Simulation summary

Task: estimate the PBE result for a 2D form of ordered In0.5Ga0.5S (lattice parameters set to InGaSe2 values).
Answer: calculated smallest direct gap 1.260 eV

Q: What does r2SCAN give for KScBr4 (Cmmm) (+4.5% shear strain between [001] and [100])?
A: The calculated smallest direct gap is 2.799 eV.

Q: What does HSE06@PBE give for ordered AlSe0.25S0.75 (P3m1, #156)?
A: The calculated smallest direct gap is 3.111 eV.

Task: estimate the HSE06@PBE result for Ge5Si7 (Cm) (+1% biaxial strain in the (001) plane, other dimensions held).
Answer: calculated smallest direct gap 1.242 eV

Q: What does GW (G0W0 from PBE) give for YAlBN3 (P3m1, #156)?
A: The calculated smallest direct gap is 2.787 eV.

Q: What does HSE06@PBE give for GaAlO3 (Imma)?
A: The calculated smallest direct gap is 3.813 eV.
In the lab, GaAlO3 (alloy, R-3c) shows a band gap of 6.45 eV (film, XPS energy-loss onset).

Task: estimate the HSE06@PBE result for GeSi3O8 (C2/m) (+0.5% biaxial strain in the (100) plane).
Answer: calculated smallest direct gap 5.434 eV

Q: What does HSE06@PBE give for ferroelectric orthorhombic HfO2 (ε_[100] = -2%, uniaxial)?
A: The calculated smallest direct gap is 6.561 eV.
In experiments on unstrained HfO2 (monoclinic, P21/c), the smallest direct gap is 5.61 eV (powder, 300 K, diffuse reflectance).

Task: estimate the GW (G0W0 from PBE) result for alpha-KHF2 (I4/mcm, #140).
Answer: calculated smallest direct gap 11.23 eV

Task: estimate the HSE06@PBE result for tetragonal SrHfO3 (I4/mcm, #140) (biaxial ε∥ = -2.4%, (001) plane).
Answer: calculated smallest direct gap 5.932 eV
Experiment gives SrHfO3 (Pnma) a band gap of 6.1 eV (film, spectroscopic ellipsometry).

Q: What does MS2 give for a sheet of GaN?
A: The calculated smallest direct gap is 2.650 eV.

Q: What does HSE06@PBE give for Ag2PbSnSe4 (I-4, #82) (under +2.25% shear between [110] and [001])?
A: The calculated smallest direct gap is 1.685 eV.

Task: estimate the HSE06@PBE result for Mg2ZnCl6 (C2/m).
Answer: calculated smallest direct gap 6.182 eV

Q: What does HSE06@PBE give for Ba2SnS4 (Ama2)?
A: The calculated smallest direct gap is 3.395 eV.

Q: What does PBEsol give for Sr2TiSnO6 (Fm-3m) (at 6 GPa)?
A: The calculated smallest direct gap is 3.196 eV.

Task: estimate the LDA result for 2H β-GaSe.
Answer: calculated smallest direct gap 0.821 eV
Experiment gives it a smallest direct gap of 1.97 eV (powder, diffuse reflectance).

Q: What does HSEsol give for Sr2BiVO6 (I4/m, #87)?
A: The calculated smallest direct gap is 1.768 eV.

Q: What does r2SCAN give for HfSnO4 (I4_1md, #109) (pressurized to 15 GPa)?
A: The calculated smallest direct gap is 3.615 eV.

Q: What does PBE0@PBE give for ordered Ga1.5Al0.5O3 (Cm, #8)?
A: The calculated smallest direct gap is 5.371 eV.
As measured, Ga1.5Al0.5O3 (alloy, monoclinic beta, C2/m) has a band gap of 5.15 eV (film, XPS energy loss onset).

Task: estimate the PBE result for Sc2BiAlO6 (R3, #146).
Answer: calculated smallest direct gap 2.637 eV

Q: What does SCAN give for ordered Ge0.5Si0.5O2 (P321, #150) (pressurized to 3 GPa)?
A: The calculated smallest direct gap is 4.734 eV.

Q: What does LDA give for ordered Mg0.5Zn0.5O (R-3m, #166)?
A: The calculated smallest direct gap is 2.849 eV.
Measurements on Mg0.5Zn0.5O (alloy, P63mc) find a band gap of 4.5 eV (film).

Task: estimate the LDA result for Pb3SeO6 (Cmcm) (at 3 GPa).
Answer: calculated smallest direct gap 1.748 eV

Q: What does LDA give for CuSbCl4 (C2/m, #12)?
A: The calculated smallest direct gap is 0.425 eV.